1. Co4Al3Ge (Pmmm): r2SCAN DOS within ~0.4 eV of E_F 0.383 states/eV per atom, degree of spin polarisation around E_F 46.15 %, maximum local spin moment 0.643 Bohr magnetons
2. SrPdGa (P-6m2): SevenNet-l3i5 (machine-learned potential) incompressibility 54 GPa
3. AgAlSe2 (P-4m2): r2SCAN atomic volume 24.6 Å3/atom [measured: AgAlSe2 (I-42d): volume 23.83 Å³/atom (diffraction)]
4. B20 RuGe, -2% uniaxial deformation along [001]: PET-OMat-S (machine-learned potential) atomic volume 14.6 Å3/atom
5. Cd5SSeTe3 (R3m), -0.8% uniaxial deformation along [0001]: LDA (remark: doubtful: the gap is so narrow that the bands may be crossed or inverted) calculated direct band gap 0.074 eV
6. BaY2O4 (Fd-3m): r²SCAN+D3(BJ) enthalpy of formation -3.61 eV/atom
7. Al6P2AsSb3 (P3m1): PBEsol (remark: doubtful: the gap is so narrow that the bands may be inverted) directionally averaged hole effective mass (harmonic mean) 0.267 m_0
8. CsRbCd2Bi2 (P4mm), on the lattice of CsRbMg2Bi2: PBEsol DOS within ~0.2 eV of E_F 0.121 states/eV per atom
9. VPd2Au (P4/mmm): HSE06 calculated band gap E_g 0.00 eV
10. α-quartz SiO2, at 4.5 gigapascals: r2SCAN cell parameter a 4.757 Å, cell length c 5.299 Å, density ρ 2.882 g/cc, ⟨d_NN⟩ 1.607 Å, shortest center-to-vertex distance in the O coordination polyhedron 1.607 Å, maximum first-shell bond length around oxygen 1.615 Å [measured: SiO2 (quartz, P3121) at ambient pressure: a = 4.9, c = 5.4 Å (single crystal); SiO2 (α-quartz (low quartz), P3121) at ambient pressure: density 2.65 g/cm³]
11. AlBP2 (P-4m2): PBEsol atomic volume 15.7 Å3/atom
12. GaAl3P3As (Pm): PET-OMAD-S (machine-learned potential) incompressibility 77 GPa